Calculated properties

## AsCl3, sheet
PBEsol results
electron affinity: 4.26 eV

## macedonite (PbTiO3)
GW (G0W0 from LDA) results
computed band-gap energy: 3.19 eV

## BiSbSTe2, two-dimensional crystal
HSE06 results
remark: doubtful
ionization potential (IP): 6.33 eV

## Mo4Se4TeS3 in Cm, +1% uniaxial strain along [100]
GFN1-xTB (tight binding) results
computed band-gap energy: 1.15 eV

## SnSi7C8 in P3m1, -2.4% biaxial strain in the (0001) plane
PBEsol results
reciprocal of the direction-averaged inverse hole effective mass: 0.600 m_e
total energy per atom referenced to zero strain: 22.45 meV/atom
half-trace of the in-plane stress tensor (compression negative): -14.26 GPa

## AlBN2 in No. 8, biaxially strained by +1% in the (001) plane, cell otherwise fixed
PBE results
minimum optical phonon frequency ω_min at the Γ point (imaginary modes negative): 111.1 cm^-1
relative permittivity εr (electronic contribution, averaged over directions): 5.136
n∞ (orientational average): 2.266

## GeIn2STe3 in No. 160
LDA results
B0: 44 GPa

## InB3As4 in No. 215
LDA results
atomic volume: 16.9 Å³ per atom

## ordered Sn0.5Si4.5C in No. 8, -3% axial strain in the [010] direction
PET-OMat-S (machine-learned potential) results
total energy per atom referenced to zero strain: 6.376 meV/atom
uniaxial stress (+ tensile, − compressive): -3.847 GPa

## Ta2O5 in No. 65, -1.6% axial strain in the [001] direction
PBE results
atomic volume: 14.0 Å³ per atom
measured: unstrained Ta2O5 (Pmmm): volume 12.73 Å³/atom (diffraction)

## BaPbHf2O6 in No. 123
PBEsol results
computed band-gap energy: 3.50 eV

## NaLaFeTaO6 in No. 216
PBEsol results
lattice constant a: 7.678 Å
crystallographic density Dx: 7.261 g/cm^3
average nearest-neighbor distance ⟨dNN⟩: 2.053 Å

## NbAs in No. 109
PBEsol results
GH: 95.55 GPa
E_Hill: 242.9 GPa
elastic constant C11: 290.6 GPa
elastic constant C12: 153.7 GPa
elastic constant C13: 121.6 GPa
elastic constant C33: 235.4 GPa

## Bi2Te2Se, two-dimensional crystal, isotropic in-plane strain of +2.4%
PBE+D3 results
minimum optical phonon frequency ω_min at the Γ point (imaginary modes negative): 36.28 cm^-1

## Cs2SnGeBr6 in No. 83
MACE-MPA-0 (machine-learned potential) results
remark: without LO-TO splitting
ω_max(Γ): 172 cm^-1

## ordered Ge0.5Si2.5N4 in No. 82
HSE06@PBE results
computed band-gap energy: 5.17 eV

## Ti2NbVO8 in Pmmm
LDA results
electronic DOS in a window of about ±0.4 eV centered on the Fermi energy: 0.427 states/eV per atom
spin polarization P close to the Fermi level: 54.83 %
largest on-site spin moment: 1.130 μ_B

## AgCu3OS in No. 160
PBE+U+D3 results
B0: 61 GPa

## Li2CuBr3 in No. 164
HSE06 results
computed direct band gap: 3.879 eV

## ZrI5 in Cmcm
PBE+D3(BJ) results
remark: without LO-TO splitting
ω_max(Γ): 200 cm^-1

## cubic CsPbF3 in No. 221
PBE results
atomic volume: 23.6 Å³ per atom
measured: volume 22.12 Å³/atom (diffraction)

## TiVO4 in Pmn21, +1.5% biaxial strain in the (001) plane, other dimensions held
PBE results
electronic DOS in a window of about ±0.4 eV centered on the Fermi energy: 0.344 states/eV per atom
spin polarization P close to the Fermi level: 96.72 %
largest on-site spin moment: 0.996 μ_B

## L10 PtPd in P4/mmm, -0.75% biaxial strain in the (001) plane
PET-OMat-S (machine-learned potential) results
remark: without LO-TO splitting
ω_max(Γ): 200 cm^-1

## AuAgCd2 in Pmm2
optB88-vdW results
computed band-gap energy: 0.00 eV